DFT results

Task: estimate the r2SCAN meta-GGA result for epsilon-NbN in P6₃/mmc, #194.
Answer: E_f -1.33 eV/atom
As measured, NbN (phase not stated) has a formation enthalpy of -56.2 kcal/mol (298 K).

Task: estimate the r2SCAN meta-GGA result for Sr₃Pd₃Cu₂ in Cmcm, #63.
Answer: E_f -0.39 eV/atom

Task: estimate the r2SCAN+rVV10 result for C₁₆H₂₆Cl₂N₄O₄Pt in P1̄, #2.
Answer: E_f -0.19 eV/atom

Q: What does r2SCAN meta-GGA give for Ca₂FeH₆ in Fm3̄m, #225?
A: The E_f is -0.61 eV/atom.

Task: estimate the r2SCAN meta-GGA result for YAuZn in P6₃/mmc, #194.
Answer: E_f -0.74 eV/atom

Task: estimate the r2SCAN meta-GGA result for Li₂Ba₃V₂O₇Cl₄ in C2/m, #12.
Answer: E_f -2.84 eV/atom

Task: estimate the r2SCAN+rVV10 result for CsTlAl2Cl8 in R-3.
Answer: E_f -1.91 eV/atom

Q: What does r2SCAN meta-GGA give for SrPdAgAs₂ in P4/nmm, #129?
A: The E_f is -0.72 eV/atom.

Q: What does r2SCAN meta-GGA give for Pb₂BiSbO₈ in Cmmm, #65?
A: The E_f is -1.18 eV/atom.

Task: estimate the r2SCAN meta-GGA result for PtAu₅ in Cmmm, #65.
Answer: E_f 0.01 eV/atom

Q: What does r2SCAN meta-GGA give for La2Ag5Zn3 in Ibam?
A: The E_f is -0.24 eV/atom.

Task: estimate the r2SCAN meta-GGA result for Sr₂AgIn₄Al₃ in P4̄m2, #115.
Answer: E_f -0.33 eV/atom

Q: What does r2SCAN+rVV10 give for Ce4O4I3Br in P4mm?
A: The E_f is -3.05 eV/atom.

Q: What does r2SCAN meta-GGA give for Ag₅Au₄Ga in P1̄, #2?
A: The E_f is -0.07 eV/atom.

Task: estimate the r2SCAN+rVV10 result for La₅Ge₂Sb₂ in Cmce, #64.
Answer: E_f -1.17 eV/atom

Task: estimate the r2SCAN meta-GGA result for CeAg2In in Fm-3m.
Answer: E_f -0.36 eV/atom

Task: estimate the r2SCAN meta-GGA result for Y₂PtGa₂ in C2/m, #12.
Answer: E_f -1.01 eV/atom

Q: What does r2SCAN+rVV10 give for SrSn₂Se₄ in Cmcm, #63?
A: The E_f is -0.96 eV/atom.

Q: What does r2SCAN meta-GGA give for CaCo₆As₄ in P6̄m2, #187?
A: The E_f is -0.29 eV/atom.

Q: What does r2SCAN meta-GGA give for Ti₅GaGe₃ in P6₃/mcm, #193?
A: The E_f is -0.68 eV/atom.

Q: What does r2SCAN meta-GGA give for PrPd₂Al in Pnma, #62?
A: The E_f is -0.89 eV/atom.

Task: estimate the r2SCAN meta-GGA result for Pr₂(HPO₃)₃·H₂O in P2₁/c, #14.
Answer: E_f -2.25 eV/atom

Task: estimate the r2SCAN meta-GGA result for YbPd in Pnma, #62.
Answer: E_f -0.84 eV/atom
As measured, YbPd (Pm-3m) has a formation enthalpy of -132 kJ/mol (Knudsen effusion mass loss and mass spectrometry).

Task: estimate the r2SCAN meta-GGA result for Hf₃Ta₂Ga₃ in P6₃/mcm, #193.
Answer: E_f -0.51 eV/atom

Q: What does r2SCAN meta-GGA give for ZrTa₃Ni₂ in Fmm2, #42?
A: The E_f is -0.22 eV/atom.

Task: estimate the r2SCAN+rVV10 result for NiBi₃ in P2₁/m, #11.
Answer: E_f 0.07 eV/atom
Experimentally, NiBi3 (Pnma) has a formation enthalpy of -8.001 kJ/mol (298.15 K, solution calorimetry in liquid Bi).

Q: What does r2SCAN meta-GGA give for hillite Ca₂Zn(PO₄)₂·2H₂O?
A: The E_f is -2.27 eV/atom.

Q: What does r2SCAN meta-GGA give for Hf₄CoCu₃ in Pmm2, #25?
A: The E_f is -0.17 eV/atom.

Q: What does r2SCAN meta-GGA give for BaCuPaS₄ in P2₁/m, #11?
A: The E_f is -1.71 eV/atom.

Task: estimate the r2SCAN+rVV10 result for MgHgBr2 in R-3m.
Answer: E_f -1.18 eV/atom

Q: What does r2SCAN+rVV10 give for Na2CaPuSe4 in P2/m?
A: The E_f is -1.73 eV/atom.

Q: What does r2SCAN+rVV10 give for K₃Se₂S in P6̄2m, #189?
A: The E_f is -1.11 eV/atom.